{"formula": "TlSrF3", "sg": "P4/nmm", "xc": "r2SCAN meta-GGA", "density [g/cm³]": 6.06, "energy above competing phases [meV/atom]": 5, "cohesive energy [eV/atom]": 4.60}
{"formula": "LiNaRb2Te2", "sg": "P-4m2", "case": "gap: HSE06, wavelength: 589, thickness: 500", "xc": "an independent-particle absorption spectrum (r2SCAN+rVV10, shifted to HSE06's gap)", "Abbe number": 10.8}
{"formula": "zircon (ZrSiO4)", "xc": "DFT (PBE)", "volume [Å³ per atom]": 11.2, "measured": "volume = 10.93 Å³/atom (diffraction)"}
{"formula": "BaCa3As2O", "sg": "I4mm", "xc": "r2SCAN meta-GGA", "electronic permittivity by r2SCAN": 7.19}
{"formula": "FeC7I2", "sg": "P2", "xc": "r2SCAN+rVV10", "volume [Å³ per atom]": 18.6}
{"formula": "K3VO3S", "sg": "P21/m", "xc": "r2SCAN meta-GGA", "volume [Å³ per atom]": 20.7}
{"formula": "barium hexathiohypodiphosphate (Ba2P2S6)", "sg": "P21/c", "xc": "HSE06 hybrid DFT", "theoretical least direct gap [eV]": 4.30, "measured": "band gap = 4.3 eV (powder, 295 K, UV-vis diffuse reflectance)"}
{"formula": "potassium tetrafluoromanganate(III) (KMnF4)", "sg": "R-3", "xc": "DFT (PBE)", "volume [Å³ per atom]": 16.4, "measured": "KMnF4 (P21/c): volume = 14.23 Å³/atom (diffraction)"}
{"formula": "KAlF4", "sg": "P4/mbm", "xc": "r2SCAN+rVV10", "density [g/cm³]": 3.09, "energy above competing phases [meV/atom]": -2, "cohesive energy [eV/atom]": 5.06}
{"formula": "BaTa2O6", "sg": "Pbam", "xc": "r2SCAN meta-GGA", "density [g/cm³]": 7.93, "energy above competing phases [meV/atom]": -47, "cohesive energy [eV/atom]": 7.17, "measured": "BaTa2O6 (hexagonal, P6/mmm): density = 7.65 g/cm³ (experimental density)"}
{"formula": "LaBr2F", "sg": "P63/mmc", "xc": "r2SCAN+rVV10", "density [g/cm³]": 4.94, "energy above competing phases [meV/atom]": 3, "cohesive energy [eV/atom]": 5.08}
{"formula": "ordered Mg0.75Cd0.25Te", "sg": "P-4m2", "xc": "HSE06 hybrid DFT", "theoretical band gap [eV]": 2.77, "measured": "Mg0.75Cd0.25Te (alloy, F-43m): band gap = 2.8 eV (film)"}
{"formula": "gadolinium(III) hydroxide (Gd(OH)3)", "sg": "Cmcm", "xc": "r2SCAN+rVV10", "net moment [μB per atom]": 0.00, "measured": "Gd(OH)3 (P63/m): saturation moment per atom = 0.9986 μB (powder, in a saturating field, 2 K, SQUID magnetisation)"}
{"formula": "MnZnSb", "sg": "P21/m", "xc": "r2SCAN meta-GGA", "largest atomic moment [μB]": 3.66, "magnetisation [T]": 0.00, "size of the spin polarisation at Fermi level [%]": 0.0, "lead of parallel spins over the best other order [meV per magnetic atom]": -20}
{"formula": "CsRb2Bi", "sg": "F-43m", "xc": "HSE06 hybrid DFT", "theoretical least direct gap [eV]": 0.92}
{"formula": "V2TaFeO8", "sg": "Imm2", "xc": "r2SCAN+U", "volume [Å³ per atom]": 10.5}
{"formula": "AuTeBr8", "sg": "P-1", "xc": "r2SCAN+D4", "density [g/cm³]": 4.77, "energy above competing phases [meV/atom]": 0}
{"formula": "GaAu2LaSi", "sg": "I4mm", "xc": "r2SCAN meta-GGA", "density [g/cm³]": 10.36, "energy above competing phases [meV/atom]": -21, "cohesive energy [eV/atom]": 4.38, "states at Fermi level [per eV per atom]": 0.34}
{"formula": "Pt16Fe3Mo13", "sg": "Cmmm", "xc": "r2SCAN meta-GGA", "density [g/cm³]": 15.72, "energy above competing phases [meV/atom]": 92, "cohesive energy [eV/atom]": 5.82, "states at Fermi level [per eV per atom]": 0.70}
{"formula": "Ni2W5Ta2", "sg": "I4/mmm", "xc": "r2SCAN meta-GGA", "density [g/cm³]": 17.02, "energy above competing phases [meV/atom]": 31, "cohesive energy [eV/atom]": 7.35, "states at Fermi level [per eV per atom]": 0.41}
{"formula": "magnesium tellurite (MgTeO3)", "sg": "P-31m", "xc": "DFT (PBE)", "net moment [μB per atom]": 0.00}
{"formula": "CrFeLiO4", "sg": "Pmn21", "xc": "r2SCAN+U", "volume [Å³ per atom]": 9.8}
{"formula": "Au2Cs4O", "sg": "I4/mmm", "xc": "r2SCAN+rVV10", "density [g/cm³]": 5.45, "energy above competing phases [meV/atom]": 77, "cohesive energy [eV/atom]": 2.58}
{"formula": "Ni5FeGdSi4", "sg": "Amm2", "xc": "r2SCAN meta-GGA", "bulk modulus [GPa]": 172}